SiGe (space group Pmma); GGA-PBEsol (remark: doubtful: the gap is so narrow that the bands may be inverted); effective mass of electrons: 0.30 m₀
3C-GaP; GW (G₀W₀@LDA); computed VBM–CBM gap: 2.2 eV [experimental value: band gap = 2.24 eV (sphalerite, 298 K)]
NiB (space group Cmcm); GGA-PBEsol; bulk resistivity at room temperature: 10 micro-ohm cm [experimental value: resistivity = 50 μΩ cm (295 K)]
cubic KO3Ta, +2% biaxial strain in the (001) plane; PET-OMAD-S+D3(BJ) (machine-learned potential); strain energy per atom: 14.62 meV per atom; mean in-plane stress σ_∥ (positive = tensile): 8.982 GPa
Al2AsGaP2 (space group I-4m2, No. 119); GFN1-xTB (tight binding) (remark: without LO-TO splitting); highest phonon wavenumber at q = 0 (without LO–TO splitting): 400 cm-1
CdZnTe2 (space group R3m); PET-OMAD-S (machine-learned potential) (remark: without LO-TO splitting); highest phonon wavenumber at q = 0 (without LO–TO splitting): 178 cm-1
F2HgNa (space group R-3m, No. 166); GGA-PBEsol; formation enthalpy: -1.7 eV/atom
GeMg4Pb (space group P4/mmm, No. 123); LDA; formation energy referenced to the Fm-3m phases of Mg2Pb and Mg2Ge: 19.5 meV per atom
F6NaP (space group Fm-3m, No. 225), +4.5% biaxial strain in the (001) plane, other dimensions held; HSE06@PBE; computed lowest direct bandgap: 9.472 eV
NbIr2Al (space group P4/mmm); PET-OMAD-S (machine-learned potential); formation enthalpy: -0.8 eV/atom
cubic Li2S; GGA-PBE (remark: without LO-TO splitting); highest phonon wavenumber at q = 0 (without LO–TO splitting): 373 cm-1 [experimental value: highest zone-centre phonon = 373 cm⁻¹ (powder, Raman spectroscopy)]
SbCuS2 (space group P3m1); GGA-PBEsol; orientationally averaged effective hole mass (harmonic average): 0.419 m₀; G_H: 30.58 GPa; Young's modulus E in the Hill approximation: 81.57 GPa; elastic stiffness c11: 132.1 GPa; elastic stiffness c12: 54.17 GPa
iron pyrite (FeS2); HSEsol; computed VBM–CBM gap: 1.8 eV
AsBeLi (space group P4/nmm, No. 129), on the lattice of LiBeP; GW (G₀W₀@PBE); computed lowest direct bandgap: 2.017 eV
T2-Al2C2Mg (space group P-3m1, No. 164); PBEsol+D3(BJ); effective mass of electrons: 0.36 m₀
CV2 (space group P-3m1, No. 164), on the lattice of Ta2C; r²SCAN; bulk resistivity × MFP, basal plane: 22.34 10⁻¹⁶ Ω m²; ρ_0λ along c: 25.97 10⁻¹⁶ Ω m²
NbSiTa (space group P3m1, No. 156); GGA-PBEsol; formation enthalpy: -0.1 eV/atom
Na3As-type Li3P, -1% biaxial strain in the (11-20) plane; GGA-PBEsol (remark: doubtful); volume: 14 Å3/atom [experimental value: unstrained Li3P (P63/mmc): volume = 14.63 Å³/atom (167 K, diffraction)]
CuInPt2 (space group P4/mmm, No. 123); r²SCAN; minimum optical phonon frequency ω_min at the Γ point (imaginary modes negative): 96.44 cm-1
face-centered cubic Pd, +1.2% uniaxial strain along [001]; GGA-PBE; computed VBM–CBM gap: 0.0 eV [experimental value: unstrained Pd (Fm-3m): band gap = 0 eV (a metal, no gap)]
TiTaCN (space group P4/mmm); r²SCAN; ρ_0λ averaged over transport directions: 7.091 10⁻¹⁶ Ω m²; bulk resistivity × MFP, basal plane: 7.163 10⁻¹⁶ Ω m²; ρ_0λ along c: 6.952 10⁻¹⁶ Ω m²; Poisson's ratio (Voigt–Reuss–Hill average): 0.232; isotropic aggregate V_P: 7.606 km/s; transverse wave speed c_T in a polycrystalline solid: 4.492 km/s
rock salt MgS; PBE+D3; volume: 18 Å3/atom [experimental value: volume = 17.61 Å³/atom (diffraction)]
BNbTi (space group P3m1, No. 156); GGA-PBEsol; crystallographic density D_x: 5.975 g/cm^3; mean NN distance: 2.216 angstrom; lattice parameter a: 3.149 angstrom; unit cell dimension c: 4.907 angstrom; average distance from the B site to its 6 nearest neighbors: 2.218 angstrom
Ta2NbN3 (space group R32), +3.6% biaxial strain in the (0001) plane; AM05; strain energy per atom: 63.22 meV per atom; mean in-plane stress σ_∥ (positive = tensile): 25.34 GPa
NaCl-type IRb; GGA-PBE; volume: 53 Å3/atom [experimental value: volume = 49.21 Å³/atom (diffraction)]
zinc blende TeZn, -1.5% biaxial strain in the (110) plane; bond-order (force field); strain energy per atom: 3.547 meV per atom; mean in-plane stress σ_∥ (positive = tensile): -1.378 GPa
L12 Cu3Pd (space group Pm-3m, No. 221); GGA-PBEsol; electronic DOS in a window of about ±0.4 eV centered on the Fermi energy: 0.357 states/eV per atom; G_H: 58.79 GPa; Young's modulus E in the Hill approximation: 158.8 GPa; elastic stiffness c11: 220.9 GPa; elastic stiffness c12: 154.5 GPa; elastic stiffness c44: 86.12 GPa
Al2GaN3 (space group I-4m2, No. 119); PET-OMAD-S (machine-learned potential); G_H: 109.1 GPa; Young's modulus E in the Hill approximation: 274.8 GPa; elastic stiffness c11: 368.0 GPa; elastic stiffness c12: 57.17 GPa; elastic stiffness c13: 147.4 GPa; elastic stiffness c33: 272.8 GPa
zinc blende InP; PBEsol+D3(BJ); effective mass of electrons: 0.06 m₀ [experimental value: electron mass = 0.077 m_e (zincblende, 300 K)]
CHf (space group Fm-3m, No. 225), on the lattice of TaC; GGA-PBEsol; mean NN distance: 2.222 angstrom; average distance from the Hf site to its 6 nearest neighbors: 2.222 angstrom
AgPt (space group P-3m1, No. 164), on the lattice of AgAl; GGA-PBEsol; mean NN distance: 2.778 angstrom; average distance from the Pt site to its 12 nearest neighbors: 2.841 angstrom
CaCu5 (space group P6/mmm), on the lattice of SrCu5; GGA-PBEsol; electronic DOS in a window of about ±0.2 eV centered on the Fermi energy: 0.413 states/eV per atom